{"compound": "Ti5MoIr6", "space_group": "Pm, #6", "system": "biaxially strained by -1.5% in the (010) plane", "method": "PBEsol", "N(E) within ~0.4 eV of E_F [states/eV per atom]": 0.734, "E_strain [meV per atom]": 8.531, "half-trace of the in-plane stress tensor (compression negative) [GPa]": -6.403}
{"compound": "rubidium hexafluoroantimonate (RbSbF6)", "space_group": "R-3, #148", "system": "same cell size and shape as RbAsF6", "method": "GW (G0W0 from PBE)", "theoretical minimum direct band gap [eV]": 9.811}
{"compound": "Ta2S5", "space_group": "Cmmm, #65", "method": "PET-OMAD-S (machine-learned potential)", "volume [A^3/atom]": 23.9}
{"compound": "cubic barium titanate", "space_group": "Pm-3m, #221", "method": "GW (G0W0 from PBEsol)", "theoretical minimum direct band gap [eV]": 3.294, "observed": "band gap = 3.41 eV (thermal gap from high-temperature equilibrium conductivity (above 600 C), conductivity minimum vs PO2)"}
{"compound": "ZnMnO3", "space_group": "I4/mcm, #140", "method": "HSE06", "net spin moment [Bohr magnetons per atom]": 0.00}
{"compound": "Sr2HfTiO6", "space_group": "Pmm2", "system": "+2.25% uniaxial strain along [100]", "method": "MACE-MPA-0 (machine-learned potential)", "E_strain [meV per atom]": 5.216, "stress along the uniaxial loading direction (positive for tension) [GPa]": 5.419}
{"compound": "MgZnF4", "space_group": "Cmmm, #65", "system": "+4.5% [010]/[001] shear strain", "method": "PBE", "lowest ω_opt(Γ) (< 0 if imaginary) [cm^-1]": 76.73, "average high-frequency dielectric constant": 2.219}
{"compound": "YHg", "space_group": "Pm-3m, #221", "method": "PBE", "remark": "without LO-TO splitting", "maximum zone-center phonon frequency (no LO-TO splitting) [cm^-1]": 94}
{"compound": "TiCrN2", "space_group": "R-3m, #166", "method": "PBEsol", "ρ_calc [g/cm3]": 5.994, "mean nearest-neighbour (NN) spacing [angstrom]": 2.060}
{"compound": "MgHfTa2O8", "space_group": "C2, #5", "system": "+0.5% strain applied along the [001] axis", "method": "PBE", "volume [A^3/atom]": 11.3}
{"compound": "HfSSe", "space_group": "C2/m, #12", "system": "+0.75% [010]/[001] shear strain", "method": "PET-OMAD-S+D3(BJ) (machine-learned potential)", "lowest ω_opt(Γ) (< 0 if imaginary) [cm^-1]": 60.49}
{"compound": "10H-zinc sulfide", "space_group": "P63mc, #186", "system": "biaxially strained by +1% in the (10-10) plane", "method": "PBE", "volume [A^3/atom]": 20.4, "observed": "unstrained ZnS (10-layer polytype, P63mc): volume = 19.76 Å³/atom (diffraction)"}
{"compound": "Ge3Si", "space_group": "P-6m2, #187", "system": "-1.5% strain applied along the [0001] axis", "method": "GFN1-xTB (tight binding)", "E_strain [meV per atom]": 1.946, "stress along the uniaxial loading direction (positive for tension) [GPa]": -1.761}
{"compound": "Cd4SSeTe2", "space_group": "Pm, #6", "system": "under 1 GPa", "method": "PW91", "remark": "doubtful: the gap is so narrow that the bands may be crossed or inverted", "theoretical E_g [eV]": 0.09}
{"compound": "Ir2Ni6GeSi7", "space_group": "Pm, #6", "system": "biaxially strained by -0.5% in the (001) plane", "method": "r2SCAN", "volume [A^3/atom]": 12.7}
{"compound": "TaSbO5", "space_group": "Pm, #6", "method": "AM05", "directionally averaged hole effective mass (harmonic mean) [m₀]": 1.988}
{"compound": "Cu2PbGeS4", "space_group": "I-4, #82", "system": "biaxially strained by -2.4% in the (001) plane", "method": "PBEsol", "m_e* [m₀]": 0.42}
{"compound": "1T-SnSe2", "space_group": "P-3m1", "system": "+1% biaxial strain in the (0001) plane", "method": "PBE+D3(BJ)", "volume [A^3/atom]": 25.7, "observed": "unstrained SnSe2 (P-3m1): volume = 25.74 Å³/atom (diffraction)"}
{"compound": "WMoS3Se", "system": "two-dimensional crystal", "method": "PBEsol", "directionally averaged hole effective mass (harmonic mean) [m₀]": 0.511}
{"compound": "CoAgGe2", "space_group": "Pmn21, #31", "method": "PBEsol", "volume [A^3/atom]": 15.2}
{"compound": "matlockite (PbFCl)", "space_group": "P4/nmm", "system": "-1.5% biaxial strain in the (001) plane", "method": "PBEsol", "volume [A^3/atom]": 19.5, "observed": "unstrained PbFCl (P4/nmm): volume = 20.32 Å³/atom (diffraction)"}
{"compound": "Zr4InAlN2", "space_group": "P-6m2, #187", "system": "biaxially strained by -2% in the (0001) plane", "method": "PET-OMAD-S (machine-learned potential)", "volume [A^3/atom]": 16.1}
{"compound": "In3GaTeSe3", "space_group": "P3m1, #156", "system": "biaxially strained by +2.4% in the (0001) plane", "method": "PBE+D3(BJ)", "E_strain [meV per atom]": 7.146, "half-trace of the in-plane stress tensor (compression negative) [GPa]": 1.580}
{"compound": "GeSiO4", "space_group": "P21212, #18", "method": "PBEsol", "volume [A^3/atom]": 8.5}
{"compound": "Ru5Co", "space_group": "P-6m2, #187", "system": "same cell size and shape as Ru5Ir", "method": "PBEsol", "theoretical E_g [eV]": 0.00}
{"compound": "IrV3O6", "space_group": "R3m, #160", "system": "biaxially strained by +3% in the (0001) plane", "method": "PBE", "unit-cell edge length a [angstrom]": 6.259, "c lattice constant [angstrom]": 18.49, "ρ_calc [g/cm3]": 3.503, "mean nearest-neighbour (NN) spacing [angstrom]": 1.789, "min. O–1NN distance [angstrom]": 1.722, "distance from oxygen to the furthest atom in its first coordination sphere [angstrom]": 1.875}
{"compound": "B3PAs2", "space_group": "Imm2, #44", "system": "+2.4% (100) biaxial strain, out-of-plane dimension fixed", "method": "PBEsol", "lowest ω_opt(Γ) (< 0 if imaginary) [cm^-1]": 179.3}
{"compound": "PbZrO3", "space_group": "Pnma", "method": "revPBE", "theoretical E_g [eV]": 2.71}
{"compound": "Ge3Si3N8", "space_group": "P-6, #174", "method": "HSE06@PBE", "theoretical E_g [eV]": 4.76}
{"compound": "α-sodium aluminate", "space_group": "R-3m, #166", "method": "PBEsol", "remark": "doubtful", "directionally averaged hole effective mass (harmonic mean) [m₀]": 2.176}
{"compound": "GeGa2Te4", "space_group": "I-4m2, #119", "system": "under 4 GPa", "method": "LDA", "remark": "doubtful", "N(E) within ~0.2 eV of E_F [states/eV per atom]": 0.485}
{"compound": "Pt5Co4Pd", "space_group": "P4/m, #83", "method": "PBEsol", "net spin moment [Bohr magnetons per atom]": 0.97}